Calculated properties

HSE06 gives Nb2 O8 V1 W1 in Pm (uniaxially strained by +3% along [100]) a maximum spin magnetic moment on a single atom of 1.469 μB. When unstrained HfSe2 (1T, P-3m1) is measured, the smallest direct gap is 2.02 eV (reflectivity). r2SCAN+rVV10 predicts that 1T-hafnium diselenide ((0001)-plane biaxial strain: -3%, cell clamped out of plane) has a calculated minimum direct band gap of 1.526 eV. rev-vdW-DF2 gives hexagonal GeSb4Te7 in P-3m1 a V/N of 31.7 Å^3/atom. r2SCAN predicts that Pb1 Si3 in P2/m has a V/N of 24.1 Å^3/atom. MACE-MPA-0 (machine-learned potential) predicts that Co1 Cu1 In1 in P3m1 has a bulk modulus of 118 GPa. PBE+D3(BJ) gives Hf1 Re1 S2 Se2 in P-6m2 ((0001) plane strained biaxially by +1.2%) a V/N of 21.0 Å^3/atom. WC predicts that a two-dimensional (2D) nanosheet of ordered FeS0.5Te0.5 (ΔL/L_0 = +4.8% along the in-plane direction orthogonal to a shortest lattice vector, other dimensions clamped) (remark: doubtful) has an electron work function of 4.35 eV. r2SCAN gives N4 Nb1 Ta1 Zr2 in Pmm2 a length of lattice vector a of 3.065 Å, a cell length b of 5.533 Å, a cell length c of 5.331 Å, a density ρ of 9.411 g/cm³, a nearest-neighbor distance averaged over all atoms of 2.225 Å and a minimum distance from N to its nearest neighbors of 2.201 Å. GFN1-xTB (tight binding) predicts that Ga3AlP2As2 in Pm (+1.6% biaxial strain in the (001) plane) has a V/N of 23.2 Å^3/atom. PW91 predicts that a sheet of GeSSe (remark: doubtful) has an ionization energy of 5.59 eV. LDA predicts that ordered CdSe0.25Te0.75 in R3m has a relative energy E_rel (reference: Cm structure) of -1.96 meV atom⁻¹. PBE0@PBE predicts that Ga4 S1 Se2 Te1 in P3m1 has a calculated bandgap of 1.97 eV.